Calculated properties

Q: What does hybrid DFT (HSE06) give for Cr2Co2Ni3Pt [Fmmm, no. 69] (remark: doubtful: the cell isn't fully relaxed)?
A: The cell volume per atom is 13.1 Å^3/atom.

Task: estimate the DFT (r2SCAN) result for the (010) surface of TiBi2 [Fddd] (5.1 Å film).
Answer: specific surface energy 0.74 J/m2

Q: What does HISS give for lutetium replacing magnesium (LuMg) in spinel magnesium orthosilicate (site fraction 1/8)?
A: The computed largest Eg near the Fermi energy is 5.480 eV, the computed energy of the lowest unoccupied state relative to the highest occupied state is 1.184 eV and the total spin moment per cell is 1 Bohr magnetons.
Experimentally, undoped Mg2SiO4 (forsterite, Pnma) has a band gap of 8.7 eV (300 K, normal-incidence specular reflectance).

Task: estimate the DFT (LDA) result for Pt substituting for Pd in Y2PdAu3Al4 [P-4m2] (1 in 4) (remark: doubtful: it includes the strain energy of another functional's geometry).
Answer: ΔE_sub -0.37 eV

Q: What does mTASK give for SrMg2I6 [C2/m, no. 12]?
A: The electron band mass is 0.77 m_e.

Task: estimate the SevenNet-l3i5 (machine-learned potential) result for a neutral Fe-on-Pd antisite in Fe2Pd [Fd-3m] (24-atom cell, Pd-rich).
Answer: E_form 0.96 eV

Q: What does HSEsol give for a 2D sheet of MgCd2Cl6?
A: The computed largest Eg near the Fermi energy is 5.479 eV and the computed energy of the lowest unoccupied state relative to the highest occupied state is 5.479 eV.

Q: What does MACE-MPA-0+D3(BJ) (machine-learned potential) give for Bi2Te2O7 [C2/m, no. 12]?
A: The G_VRH is 26.02 GPa, the E_Hill is 66.19 GPa, the ν (Hill average) is 0.272, the polycrystalline longitudinal elastic wave velocity vl is 3.349 km/s, the transverse sound velocity vt of the polycrystalline aggregate is 1.875 km/s and the Debye temperature ΘD from the average sound velocity is 246.5 K.

Q: What does DFT (LDA) give for aluminum replacing tin (AlSn) (next to 3 Si and 1 Sn) in Sn5Ge7Si4 [P3m1, no. 156] (site fraction 1/15) (remark: doubtful: it includes the strain energy of another functional's geometry)?
A: The ΔE_sub is -0.12 eV.

Q: What does hybrid DFT (HSE06) give for gold replacing zinc (AuZn) (site 1 of 3) in Hf6CuZn5 [C2/m, no. 12] (site fraction 1/10)?
A: The DOS near EF (about ±0.4 eV) is 0.462 states/eV per atom.

Task: estimate the hybrid DFT (HSE06) result for PtZn [Pmmn, no. 59].
Answer: cell volume per atom 14.6 Å^3/atom
Experiment gives PtZn (P4/mmm) a volume of 14.40 Å³/atom (diffraction).

Q: What does DFT (r2SCAN) give for TiGa [I41/amd]?
A: The cell volume per atom is 16.3 Å^3/atom.

Q: What does hybrid DFT (HSE06) give for HfZr2N [Cmc2_1, no. 36]?
A: The computed band gap Eg is 0.00 eV.

Q: What does hybrid DFT (HSE06) give for a (100)-cut slab of Hf2IrCo2 (thickness ≈ 10 Å, indices referred to the ordered cell, Ni substituted for the outermost Co)?
A: The work function φ is 3.56 eV.

Q: What does hybrid DFT (HSE06) give for Hf4NbVGe4 [P4/m, no. 83]?
A: The computed band gap Eg is 0.00 eV.

Task: estimate the HSE06+D3(BJ) result for phosphorus replacing copper (PCu) in copper metasilicate (CuSiO3) [Pmma, no. 51] (site fraction 1/6) (remark: not the ground state).
Answer: computed energy of the lowest unoccupied state relative to the highest occupied state 1.661 eV, total spin moment per cell 4 Bohr magnetons and largest on-site spin moment 0.782 Bohr magnetons